Computed values

PET-OMat-S (machine-learned potential) predicts that Ba2MgInAu4Zn4 [C2/m] has a formation energy of -0.48 eV per atom.
DFT-HSE06 gives Ti2V2Ir [I4/mmm] a formation energy of -0.53 eV per atom.
DFT-HSE06 predicts that SmIrPt [Imma] has a volume of 18.5 Å³ per atom.
r²SCAN+SOC predicts that Cd4S3Te [R3m] has a formation energy of -0.72 eV per atom.
vdW-DF-C09 gives BaAu2Ga2 [I4/mmm] (ε_[001] = +2.25%, uniaxial) a volume of 23.0 Å³ per atom.
WC gives BSi2P [I-42d] a calculated smallest direct gap of 0.261 eV.
MACE-MPA-0 (machine-learned potential) gives LaMn2Ga2C [P4/mmm] a highest zone-centre vibration of the computed cell of 517.3 cm⁻¹.
PET-OMAD-S (machine-learned potential) gives MoSiSb [I4mm] (remark: without LO-TO splitting) a highest zone-center phonon frequency of 300 cm⁻¹.
Experimentally, SiO2 (P3221) has a volume of 12.56 Å³/atom (diffraction). DFT-r2SCAN predicts that β-cristobalite SiO2 [I-42d] has a volume of 15.0 Å³ per atom.
optB86b-vdW predicts that Au3Sn6BiSb2 [C2/m] (remark: doubtful: it includes the strain energy of another functional's geometry) has an energy of mixing from AuSn2Sb and AuSn2Bi in the R-3m structure of 0.757 meV/atom.
DFT (LDA) predicts that HfTaGe [Ima2] has a formation energy of -0.53 eV per atom.
revM06 gives CdPbSeTe [P3m1] a calculated smallest direct gap of 3.134 eV.
DFT-r2SCAN gives HfZr2VN4 [Pmmm] (remark: doubtful: it includes the strain energy of another functional's geometry) a formation energy of -1.79 eV per atom.
HSE06+D3(BJ) predicts that GeSSe [P3m1] (remark: doubtful) has a calculated smallest direct gap of 1.039 eV.
DFT-r2SCAN predicts that Rh3Sn [P63/mmc] has a resistivity at 300 K of 32.4 μΩ cm.
DFT-PBEsol gives NbRhCu [I4mm] (remark: doubtful: the cell is unstable against strain in DFT) an elastic constant C11 of 186.3 GPa, an elastic constant C12 of 258.9 GPa, an elastic constant C13 of 161.6 GPa, an elastic constant C33 of 358.7 GPa and an elastic constant C44 of 79.25 GPa.